Calculations on triclinic PdGaF6 (P-1, #2) with r2SCAN meta-GGA yield a volume per atom of 12.1 Å³ per atom. With MACE-MPA-0 (machine-learned potential), we obtain for Hf4O (Fdd2) a volume per atom of 18.4 Å³ per atom. With DFT (PBEsol), we obtain for Ge2Si7C3 (Cm) a volume per atom of 14.9 Å³ per atom. Calculations on rhombohedral Ti2Cr2C3N (R-3m, #166) with SevenNet-l3i5 (machine-learned potential) yield a volume per atom of 9.2 Å³ per atom. With HSE06 hybrid DFT, we obtain for monoclinic LiCu2TaSe2S2 (P2, #3) a volume per atom of 24.6 Å³ per atom. With rVV10, we obtain for rhombohedral La2SeF2Cl2 (R-3m, #166) a volume per atom of 22.9 Å³ per atom. With DFT-LDA, we obtain for cubic polonium dioxide (PoO2) (Fm-3m, #225) a volume per atom of 13.7 Å³ per atom. Experiment gives it a volume of 14.93 Å³/atom (diffraction). Calculations on NiSnO3 (R-3) with rigid-ion Morse (force field) yield a volume per atom of 11.3 Å³ per atom.